TlAlNP (Pmc21) by PBEsol => lowest zone-centre optic mode frequency (negative when imaginary) 49.42 cm⁻¹
Ba₂TiPdO₆ (Fm3̄m) by PBEsol => atomic volume 12.6 Å³ per atom
MgCdZnTe3 (R3m) by SevenNet-l3i5+D3(BJ) (machine-learned potential) => atomic volume 32.0 Å³ per atom
Bi2S3 (P-421c) by SevenNet-l3i5 (machine-learned potential) => atomic volume 31.1 Å³ per atom [measured: Bi2S3 (Pnma): volume 24.91 Å³/atom (diffraction)]
GeHgS₂ (P3̄m1) by PBEsol => lowest zone-centre optic mode frequency (negative when imaginary) 12.83 cm⁻¹
AgCuIn₂S₄ (I4̄) by PBEsol => ΔH_f -0.48 eV atom⁻¹
TiTaNbAl₅ (P4/mmm) by PET-OMat-S (machine-learned potential) => lowest zone-centre optic mode frequency (negative when imaginary) 122.0 cm⁻¹
WRu2Si (P4/mmm) by r2SCAN => atomic volume 13.5 Å³ per atom